First-principles data

| Crystal | Space group | System | Functional | Result | experiment |
|---|---|---|---|---|---|
| MgZnO2 | P2 | Ga substituting for Zn (site 3 of 4), 25% Ga | DFT (PBEsol) | unit cell dimension a 5.276 angstrom; lattice parameter b 6.033 angstrom; c lattice constant 5.294 angstrom; mean distance between the dopant and its 6 nearest neighbours 2.065 angstrom; relative change in volume per atom 3.387 % | - |
| Li<sub>2</sub>MgTl | Fm-3m | substitutional zinc impurity at the thallium site (Zn<sub>Tl</sub>), dopant: Zn, 25% | DFT (PBEsol) | unit cell dimension a 6.612 angstrom; mean distance between the dopant and its 8 nearest neighbours 2.809 angstrom; relative change in volume per atom -2.485 % | - |
| rock-salt CaO | Fm-3m | - | DFT (PBE) | unit cell dimension a 4.825 angstrom; mass density 3.315 g/cc; mean nearest-neighbor separation 2.413 angstrom; mean bond length at the Ca site for 6-fold coordination 2.413 angstrom | a = 4.8 Å (cF8), density 3.4 g/cm³ (cubic, 293 K) |
| Ge<sub>2</sub>BiSbTe<sub>5</sub> | Cm | substitutional lead impurity at the antimony site (Pb<sub>Sb</sub>), substituted fraction x = 1/4 | DFT (PBEsol) | unit cell dimension a 13.42 angstrom; lattice parameter b 6.057 angstrom; c lattice constant 9.487 angstrom; mean distance between the dopant and its 6 nearest neighbours 3.150 angstrom; relative change in volume per atom 0.311 % | - |
| MoO3-II | P21/m | - | rev-vdW-DF2 | unit cell dimension a 3.902 angstrom; lattice parameter b 3.703 angstrom; c lattice constant 7.264 angstrom; mass density 4.682 g/cc; mean nearest-neighbor separation 1.770 angstrom; lattice parameter β (conventional cell) 103.4 degrees | a = 3.954, b = 3.687, c = 7.095 Å (on the paper's own axes); MoO3 (rhombic, Pnma): density 4.7 g/cm³ |
| hexagonal ReB2 | P63/mmc | Mo substituting for Re, 12.5% Mo | r2SCAN meta-GGA | unit cell dimension a 2.905 angstrom; c lattice constant 7.511 angstrom; mean distance between the dopant and its 8 nearest neighbours 2.264 angstrom; relative change in volume per atom 0.393 % | - |
| M'-YTaO<sub>4</sub> | - | substitutional hafnium impurity at the yttrium site (Hf<sub>Y</sub>), dopant: Hf, 25% | DFT (PBEsol) | unit cell dimension a 5.057 angstrom; lattice parameter b 5.345 angstrom; c lattice constant 5.247 angstrom; mean distance between the dopant and its 8 nearest neighbours 2.197 angstrom | - |
| LaRu<sub>2</sub>Al<sub>2</sub>B | P4/mmm | - | r2SCAN meta-GGA | unit cell dimension a 4.214 angstrom; c lattice constant 5.675 angstrom | a = 4.21, c = 5.661 Å (295 K, diffraction) |